| Formula | Space group | experimental value | Theory | Result |
|---|---|---|---|---|
| AlZnAsSe | R3m | - | DFT-HSE06 | calculated band gap E_g 2.42 eV |
| Ga5Cu2La | Immm | - | DFT-r2SCAN | r2SCAN London penetration depth λ_L in the clean limit, including any SOC correction 50 nm; coherence length ξ of the defect-free superconductor from r2SCAN, with any correction for spin-orbit interaction 1669 nm; λ_ep⟨(ħω)²⟩ in r²SCAN, including any correction for spin–orbit coupling 83 meV²; logarithmic moment ω_log of the Eliashberg spectral function at the r2SCAN level, after any spin-orbit correction 11.6 meV |
| AuTl2Sn3 | Cm | - | r2SCAN, from the Fermi surface | average plasma frequency ω_p 4.46 eV |
| Hf5C4O | C2/m | - | DFT-r2SCAN | heat of formation -1.47 eV atom⁻¹ |
| CoAs2O6 | P-31m | - | DFT-r2SCAN | frequency of the highest optical mode at q = 0 neglecting LO–TO splitting 732 1/cm; strength of the most intense infrared absorption line normalised to the summed strength of all lines 44 %; integrated molar absorption coefficient of the strongest IR line 2689 km/mol per formula unit; summed intensity of all IR-active modes per unit volume 68.62 km/mol per Å³; strongest IR peak wavenumber 548 1/cm |
| chalcopyrite MgSiAs2 | - | - | AMSET without the carriers' screening of phonons (r2SCAN's bands fitted to HSE06's, with spin-orbit coupling) | fraction of electron scattering due to polar phonons in the pure crystal at 600 K 94 %; AMSET peak σS² along the most favourable axis divided by σS² along the least favourable axis at equal n-type doping and 600 K 1.6; peak n-type thermoelectric power factor S²σ at 600 K along the most favorable axis, from AMSET 31.6 μW/(cm K²); electrical conductivity at an electron concentration of 10¹⁹ cm⁻³ and 600 K (AMSET) 123 S/cm; μ_n from AMSET at 600 K and 10¹⁹ electrons/cm³ 76 cm²/(V s) |
| brannerite-type CuV2O6 | C2/m | CuV2O6 (triclinic, P-1): ordered moment = 0.7 μB (for Cu, 0 K, powder neutron diffraction with NMR extrapolation) | DFT-r2SCAN | largest atom-resolved magnetic moment 0.66 Bohr magnetons; magnetization 0.00 T; energy by which FM order is favored over the best competing order -4 meV per magnetic atom |
| Heusler InAu2Y | - | - | DFT-r2SCAN | magnetic moment 0.00 μB/atom |